DFT results

DFT-PBEsol run on Ga4NbO8 [C2/m] finished: volume = 11.5 Å³/atom
DFT-PBEsol run on VCrB8 [Pmn2_1], under an applied pressure of 8 GPa finished: volume = 7.2 Å³/atom
DFT-r2SCAN run on Pb2IrO4 [I4/mmm] finished: volume = 14.3 Å³/atom
AM05 run on B2 TiAu [Pm-3m], under an applied pressure of 7.5 GPa finished: volume = 15.9 Å³/atom; vs experiment: TiAu (Pm-3m) at ambient pressure: volume 17.23 Å³/atom (diffraction)
PET-OMat-S (machine-learned potential) run on Ta2NbMo6 [C2/m] finished: volume = 16.5 Å³/atom
SevenNet-l3i5 (machine-learned potential) run on InAlTe2 [Cm], [100] axis strained uniaxially by -1.5% finished: volume = 33.3 Å³/atom
DFT-PBEsol run on Sr3Sc2O6 [I4/mmm] finished: volume = 14.8 Å³/atom
DFT-PBEsol run on BaPdAgBiSb [Pma2] finished: volume = 25.8 Å³/atom